First-principles data

We ran PBE+D3 on hcp Mg (P63/mmc) (remark: doubtful) and found that its density of states within about 0.4 eV of the Fermi level is 0.305 states/eV per atom. When B2 NiAl (Pm-3m) is calculated with vdW-DF-C09, the density of states within about 0.4 eV of the Fermi level is 0.447 states/eV per atom. We ran DFT-PBE on hexagonal hafnium diboride and found that its density of states within about 0.4 eV of the Fermi level is 0.089 states/eV per atom. When rock-salt NbC (Fm-3m) is calculated with DFT (LDA) (remark: doubtful), the density of states within about 0.4 eV of the Fermi level is 0.350 states/eV per atom. When tetragonal ZrTaC2 (P4/mmm) (superlattice with a 1 + 1 repeat) is calculated with DFT-r2SCAN (remark: doubtful), the density of states within about 0.4 eV of the Fermi level is 0.262 states/eV per atom. When rhombohedral Ti2AlB6 (R-3m) is calculated with DFT-r2SCAN, the density of states within about 0.4 eV of the Fermi level is 0.170 states/eV per atom and the energy of mixing from TiB2 and AlB2 in the P6/mmm structure is 23.79 meV/atom. In experiments on Hf (P63/mmc), the shear modulus is 54.2 GPa (hcp, 293 K), the Young's modulus is 140 GPa (hcp, 293 K), the C11 is 190.1 GPa (single crystal), the C12 is 74.7 GPa (hcp, single crystal, 73 K, contains 4.1 mass% Zr) and the C13 is 66.1 GPa (single crystal, 298 K). When hcp hafnium (P6_3/mmc) is calculated with DFT-PBEsol, the density of states within about 0.4 eV of the Fermi level is 0.880 states/eV per atom, the shear modulus (Hill average) is 56.17 GPa, the Young's modulus (Hill average) is 144.9 GPa, the elastic constant C11 is 189.2 GPa, the elastic constant C12 is 76.39 GPa and the elastic constant C13 is 74.28 GPa. We ran DFT-r2SCAN on cubic molybdenum (Mo) (Im-3m) and found that its density of states within about 0.4 eV of the Fermi level is 0.580 states/eV per atom. In experiments on TiN (Fm-3m), the shear modulus is 176.2 GPa, the Young's modulus is 345 GPa, the C11 is 625 GPa (cubic), the C12 is 171 GPa (cubic) and the C44 is 163 GPa (cubic). We ran DFT-PBEsol on osbornite (titanium nitride) and found that its density of states within about 0.4 eV of the Fermi level is 0.409 states/eV per atom, its shear modulus (Hill average) is 204.8 GPa, its Young's modulus (Hill average) is 500.6 GPa, its elastic constant C11 is 660.6 GPa, its elastic constant C12 is 119.6 GPa and its elastic constant C44 is 169.8 GPa. When Pt (Fm-3m) is calculated with SCAN, the density of states within about 0.4 eV of the Fermi level is 1.407 states/eV per atom. When cubic Ir3Pt (Pm-3m) is calculated with DFT-PBEsol, the density of states within about 0.4 eV of the Fermi level is 1.213 states/eV per atom, the shear modulus (Hill average) is 191.1 GPa, the Young's modulus (Hill average) is 487.5 GPa, the highest zone-centre vibration of the computed cell is 196.7 cm⁻¹, the energy of mixing from Pt and Ir in the Fm-3m structure is 91.28 meV/atom and the Poisson's ratio (Hill average) is 0.276. We ran DFT (LDA) on cubic Y3PbS4 (Pm-3m) and found that its density of states within about 0.4 eV of the Fermi level is 0.411 states/eV per atom, its shear modulus (Hill average) is 45.65 GPa, its Young's modulus (Hill average) is 118.0 GPa, its highest zone-centre vibration of the computed cell is 268.9 cm⁻¹, its energy of mixing from YS and PbS in the Fm-3m structure is 105.2 meV/atom and its Poisson's ratio (Hill average) is 0.292. We ran DFT-PBEsol on SnGe (F-43m) and found that its density of states within about 0.4 eV of the Fermi level is 0.066 states/eV per atom, its shear modulus (Hill average) is 30.95 GPa, its Young's modulus (Hill average) is 77.61 GPa, its highest zone-centre vibration of the computed cell is 227.4 cm⁻¹, its energy of mixing from Ge and Sn in the Fd-3m structure is 30.56 meV/atom and its Poisson's ratio (Hill average) is 0.254. We ran DFT-PBEsol on tetragonal IrRh (P4/mmm) and found that its density of states within about 0.4 eV of the Fermi level is 1.145 states/eV per atom, its shear modulus (Hill average) is 209.2 GPa, its Young's modulus (Hill average) is 522.2 GPa, its highest zone-centre vibration of the computed cell is 229.4 cm⁻¹, its energy of mixing from Ir and Rh in the Fm-3m structure is -18.22 meV/atom and its Poisson's ratio (Hill average) is 0.248. When tetragonal LuTiN2 (P4/mmm) is calculated with DFT-PBEsol, the density of states within about 0.4 eV of the Fermi level is 0.305 states/eV per atom, the shear modulus (Hill average) is 175.1 GPa, the Young's modulus (Hill average) is 418.6 GPa, the highest zone-centre vibration of the computed cell is 615.5 cm⁻¹, the energy of mixing from LuN and TiN in the Fm-3m structure is 159.8 meV/atom and the Poisson's ratio (Hill average) is 0.196. We ran DFT-PBE on cubic gold (Au) (Fm-3m) and found that its density of states within about 0.4 eV of the Fermi level is 0.312 states/eV per atom. When cubic Mg4Ag4Sb3As (P-43m) is calculated with DFT-r2SCAN, the density of states within about 0.4 eV of the Fermi level is 0.107 states/eV per atom. When trigonal RbNa2 (P-3m1) is calculated with TPSS, the density of states within about 0.4 eV of the Fermi level is 0.605 states/eV per atom. We ran DFT-PBE on face-centered cubic rhodium and found that its density of states within about 0.4 eV of the Fermi level is 1.363 states/eV per atom. We ran DFT-PBEsol on HfTi3 (Pm-3m) and found that its density of states within about 0.4 eV of the Fermi level is 1.588 states/eV per atom, its highest zone-centre vibration of the computed cell is 207.7 cm⁻¹ and its energy of mixing from Hf and Ti in the Fm-3m structure is 21.67 meV/atom. We ran DFT-PBE on B2 IrAl (Pm-3m) (remark: doubtful) and found that its density of states within about 0.4 eV of the Fermi level is 0.267 states/eV per atom. We ran DFT (LDA) on hexagonal Mg3In (P6_3/mmc) and found that its density of states within about 0.4 eV of the Fermi level is 0.413 states/eV per atom. When antifluorite magnesium plumbide is calculated with LAK, the density of states within about 0.4 eV of the Fermi level is 0.107 states/eV per atom. We ran DFT-PBE on cubic Al3Cu (Pm-3m) and found that its density of states within about 0.4 eV of the Fermi level is 0.347 states/eV per atom.